Formula & Symmetry & System & Functional & Effective mass of electrons [mₑ] & measured \\
\hline
BaSe₂ & P6₃/mmc & - & HSE06 with spin-orbit coupling where it matters, over all directions & 1.17 & - \\
AlSi₈As & R3m & - & HSE06 with spin-orbit coupling where it matters, over all directions & 0.31 & - \\
PbBiHfO4Cl & P21/c & - & r2SCAN+rVV10, without spin-orbit coupling, over all directions & 0.34 & - \\
Zn4In2As3I5 & Amm2 & - & HSE06 with spin-orbit coupling where it matters & 0.19 & - \\
ZnSnF6 & Fm-3m & - & HSE06 with spin-orbit coupling where it matters, over all directions & 0.47 & - \\
ordered Ge₀.₅Si₀.₅As & Cm & carriers: electrons & HSE06 with spin-orbit coupling where it matters, over all directions & 0.30 & - \\
NaAgAl₂O₄ & P2₁ & - & r2SCAN+rVV10, without spin-orbit coupling, over all directions & 0.44 & - \\
SiO₂ & P2₁2₁2₁ & - & r2SCAN, without spin-orbit coupling, over all directions & 0.55 & SiO2 (amorphous): electron mass = 0.5 m_e (film, tunnelling effective mass, thermally grown thin oxide, Fowler-Nordheim tunnelling) \\
MoSe₂ & P6₃mc & carriers: electrons & HSE06 with spin-orbit coupling where it matters, over all directions & 0.61 & MoSe2 (1H monolayer, P63/mmc): electron mass = 0.8 m_e (monolayer, temperature dependence of Shubnikov-de Haas oscillation amplitude) \\
ZnAl₂S₄ & Fd3̄m & - & r2SCAN+rVV10, without spin-orbit coupling, over all directions & 0.43 & - \\
Na₃Li₂SbO₅ & C2/m & - & r2SCAN, without spin-orbit coupling, over all directions & 0.44 & - \\
TlGaF₆ & R3̄ & - & HSE06 with spin-orbit coupling where it matters, over all directions & 0.57 & - \\
CaPbSe₂ & R3̄m & - & HSE06 with spin-orbit coupling where it matters & 0.24 & - \\
GaBF4 & I-42m & - & HSE06 with spin-orbit coupling where it matters, over all directions & 0.89 & - \\
InGeSe₃ & R3̄ & carriers: electrons & HSE06 with spin-orbit coupling where it matters, over all directions & 0.15 & - \\
YCl₃ & R3̄c & - & r2SCAN, without spin-orbit coupling, over all directions & 1.14 & - \\